Computed values

With HSEsol, we obtain for K3NaS2 (potassium sodium sulfide) (Ibam, No. 72) an average volume per atom of 32.7 Å³ per atom.
Calculations on C8N4S2 (Imm2, No. 44) with r2SCAN+rVV10 yield a net magnetization of 0.00 μ_B/atom.
With r²SCAN, we obtain for CaIn2Te4 (calcium indium telluride) (I-42m, No. 121) a volumetric mass density of 4.63 g/cc, an energy relative to competing phases of 96 meV atom⁻¹ and an atomisation energy per atom of 3.06 eV per atom.
With HSE06, we obtain for RaIBr (Pnma) a calculated Eg (direct) of 4.69 eV.
With r²SCAN, we obtain for Ag5Fe3Ga2S10 (Pm) a volumetric mass density of 4.59 g/cc, an energy relative to competing phases of 21 meV atom⁻¹ and an atomisation energy per atom of 3.68 eV per atom.
Calculations on Na2BeSiO4 (Pc) with DD-r2SCANH yield a DD-r²SCANH direct–fundamental gap difference Eg,dir − Eg of 0.08 eV.
Calculations on U2NSe2 (Pmmn) with r²SCAN yield a volumetric mass density of 9.70 g/cc, an energy relative to competing phases of 40 meV atom⁻¹, an atomisation energy per atom of 5.87 eV per atom and an electronic density of states at the Fermi level N(EF) of 0.38 per eV per atom.
With r²SCAN, we obtain for NaAlSe2 (I4/mcm) a volumetric mass density of 3.73 g/cc, an energy relative to competing phases of 24 meV atom⁻¹ and an atomisation energy per atom of 3.64 eV per atom.
With PBE, we obtain for gallium vanadate (GaVO4) (P-421m, No. 113) (no spin) an average volume per atom of 10.2 Å³ per atom.
With PBE, we obtain for SiO(SO4) (C2/c, No. 15) a volumetric mass density of 3.17 g/cc, an energy relative to competing phases of 111 meV atom⁻¹ and an atomisation energy per atom of 5.00 eV per atom.
With r2SCAN+rVV10, we obtain for CoAuSe2Br4 (Fdd2, No. 43) an average volume per atom of 25.7 Å³ per atom.
With PBE, we obtain for Ba2MgAs2 (Cmc21) a net magnetization of 0.00 μ_B/atom.
Calculations on cesium titanium(IV) iodide (Cs2TiI6) (P-3m1, No. 164) with rev-vdW-DF2 yield a calculated VBM–CBM gap of 0.81 eV. When Cs2TiI6 (Fm-3m) is measured, the optical gap is 1.02 eV (powder, indirect optical onset).
With r2SCAN+rVV10, we obtain for cesium magnesium tribromide (CsMgBr3) (P63/mmc, No. 194) an average volume per atom of 31.8 Å³ per atom.
With r²SCAN, we obtain for EuNiGe (P21/c) an average volume per atom of 20.3 Å³ per atom.
Calculations on BaZnS2 (barium zinc sulfide) (Cmc21, No. 36) with HSEsol yield a ΔHf of -1.64 eV per atom.